## BaGe [Cmcm, orthorhombic]
DFT-r2SCAN results
remark: doubtful
average electron speed at the Fermi level: 3.690 10⁵ m/s

## Ag2AlGaSe4 [I-42m, tetragonal]
DFT-PBE results
relative energy E_rel (reference: I-4 ordering): 33.31 meV atom⁻¹

## SrPbZr2O6 [I4mm]
optB88-vdW results
remark: doubtful
hole effective mass (harmonic mean over directions): 1.624 m_0

## WRuIrCo [Pmmm]
RPBE results
density of states within about 0.2 eV of the Fermi energy: 0.579 states/eV per atom
average electron speed at the Fermi level: 4.349 10⁵ m/s

## B1 GeC, biaxial ε∥ = +3%, (001) plane
DFT (LDA) results
lowest Γ-point phonon frequency excluding acoustic modes (imaginary reported as negative): -200.2 cm⁻¹

## Mn6SnGeC2 [P4/mmm, tetragonal], +3% uniaxial deformation along [001]
DFT-PBE results
density of states within about 0.2 eV of the Fermi energy: 0.762 states/eV per atom
spin polarization ratio near the Fermi energy: -46.44 %
largest on-site spin moment: 2.181 Bohr magnetons
E(ε) − E(0): 8.194 meV atom⁻¹
tension-positive uniaxial stress: 5.462 GPa

## KCaWNbO6 [F-43m, cubic], at a pressure of 10 GPa
DFT-PBE results
average volume per atom: 12.2 Å3/atom

## KNaAl2Te4 [I422, tetragonal], -3% uniaxial deformation along [001]
DFT-PBEsol results
mean transverse normal strain: 0.691 %

## GeSb [Fm-3m, cubic], constrained to the SnSb lattice
PET-OMat-S (machine-learned potential) results
speed of sound (longitudinal, polycrystalline): 2.790 km s⁻¹
transverse acoustic velocity vT in polycrystalline form: 1.597 km s⁻¹
Debye temperature ΘD from the average sound velocity: 170.9 K

## B1 BaO, at a pressure of 2 GPa
DFT-PBEsol results
conduction-band effective mass: 0.46 m_0
lab value: BaO (phase not stated) at ambient pressure: electron mass 0.59 m_e (600 K, Hall mobility)

## ScGaAlN3 [I4mm], -2% biaxial strain in the (001) plane
DFT-PBEsol results
remark: doubtful
average ε∞: 11.34
directionally averaged long-wavelength refractive index: 3.367

## PtMnSb [F-43m, cubic]
DFT-PBE results
density of states within about 0.2 eV of the Fermi energy: 0.271 states/eV per atom
average electron speed at the Fermi level: 7.815 10⁵ m/s
spin polarization ratio near the Fermi energy: 72.13 %
largest on-site spin moment: 4.042 Bohr magnetons
lab value: ordered moment 4.02 μB (half-Heusler, for Mn, spin moment only, XMCD sum rules)

## Fe3CoNi2 [P4/mmm, tetragonal]
DFT-PBEsol results
magnetic moment per atom: 1.76 μB per atom

## L12 NiPt3 [Pm-3m]
MACE-MPA-0 (machine-learned potential) results
average volume per atom: 14.6 Å3/atom

## L21 AuAgZn2
RPBE results
density of states within about 0.2 eV of the Fermi energy: 0.244 states/eV per atom
average electron speed at the Fermi level: 14.12 10⁵ m/s

## BaSnO2Se [P4/mmm, tetragonal]
DFT-PBEsol results
density: 6.377 g/cc
avg. NN distance rNN: 2.413 angstrom
unit-cell parameter a: 4.290 angstrom
c-axis length: 5.193 angstrom
average of the 2 shortest interatomic distances from the Se site: 2.596 angstrom

## SiGe [I-4m2, tetragonal], +3% uniaxial deformation along [110]
GFN1-xTB (tight binding) results
remark: without LO-TO splitting
top zone-centre optical mode: 425 cm⁻¹
lab value: Si0.5Ge0.5 (diamond-type random alloy, Fd-3m): highest zone-centre phonon 490 cm⁻¹ (film, 300 K, Raman scattering)

## InAl6P2Sb5 [R3m, rhombohedral]
MACE-MPA-0 (machine-learned potential) results
average volume per atom: 27.7 Å3/atom

## t-HfO2, biaxial ε∥ = -0.75%, (001) plane
DFT-PBE results
E(ε) − E(0): 2.504 meV atom⁻¹
average in-plane stress (tensile positive): -4.413 GPa

## orthorhombic WTe2, biaxial ε∥ = -1.2%, (001) plane
MS2 results
density of states within about 0.4 eV of the Fermi energy: 0.232 states/eV per atom

## TiO2 [P6222, hexagonal], at a pressure of 6 GPa
DFT-PBE results
average volume per atom: 18.7 Å3/atom
lab value: TiO2 (P42/mnm) at ambient pressure: volume 10.41 Å³/atom (diffraction)

## AuInTe2 [P3m1, trigonal]
DFT-PBEsol results
formation energy from the elements: -0.13 eV per atom

## MgZnO2 [P3m1]
vdW-DF-cx results
calculated VBM–CBM gap: 1.85 eV
lab value: MgZnO2 (alloy, P63mc): band gap 4.5 eV (film)

## PtSSe [P-1, triclinic], P-1 configuration, 54% heteroatomic pairs
DFT (LDA) results
density of states within about 0.4 eV of the Fermi energy: 0.208 states/eV per atom